1. ErLuNi2I (P63mc, no. 186): DFT-r2SCAN (remark: 4f moments left out) maximum on-site magnetic moment 0.10 μB, saturation magnetisation μ_0M_s 0.02 T, magnitude of the spin polarization at the Fermi level 21 %
2. Al2SeS2 (R-3m, no. 166): r²SCAN+rVV10 D_calc 3.37 g/cc, atomization energy per atom 4.36 eV per atom
3. Be-doped GaP (2×10¹³ cm⁻³) under +0.55% strain: VASP (PBEsol) (remark: the next with an even envelope) separation from the next energy level 28.8 meV
4. H2N–Si–S–Si–OH dimers at +0.5% strain: VASP (PBE, half hole) N 1s chemical shift 0.19 eV
5. Ac2Ir5B4 (Fmmm): DFT-PBE formation energy from the elements -0.63 eV per atom
6. delafossite CuAlO2 (R-3m, no. 166): DFT-r2SCAN V/N 9.9 Å^3/atom [experiment: volume = 10.04 Å³/atom (diffraction)]
7. tetragonal CsPb2Cl5: DFT-HSE06 calculated direct band gap 4.93 eV
8. mixed CF3/As-terminated Ge(111) (CF3:As = 2:1): DFT-PBEsol (remark: counted from the hydrogen-terminated face) additional surface stress 0.429 N/m
9. Au2In4GaAl (Amm2, no. 38): DFT-r2SCAN formation energy from the elements -0.17 eV per atom
10. Ni3CdN(111) surface (Pm-3m, no. 221), nonmagnetic calculation: r²SCAN+rVV10 specific surface energy 1.99 J/m2
11. KYTe2 (R-3m), Sb on Te's site: the study of a defect (r²SCAN+rVV10, against HSE06's band edges, with one trapped carrier's self-interaction removed) ΔH_f of the defect at E_F = E_VBM + E_g/2 in its most favorable growth limit 0.70 eV, photon energy at the emission maximum 0.95 eV, classical barrier for nonradiative carrier capture 0.69 eV
12. ScZr2W6(0001) surface (P-3m1, no. 164): DFT-r2SCAN specific surface energy 2.67 J/m2
13. Be-doped BP (10^18.43 cm⁻³) grown at 1100 °C with an anion share of 0.6: VASP (PBEsol with hybrid band edges) log₁₀ of the free-hole density n_h in cm⁻³ 18.16, log10 of the solubility limit in cm⁻³ 18.78, supersaturation of the dopant -0.185 eV
14. SmNiGe (Pnma): DFT-PBEsol formation energy from the elements -0.78 eV per atom
15. Si: silicon with 3 B, 1 N and 1 H added, and 3 Si removed, in charge state −2, structure 2f280d: DFT-r2SCAN energy referenced to the starting point -0.41 eV
16. Th3Sb (Pm-3m), (111) surface: DFT-PBE work function 3.44 eV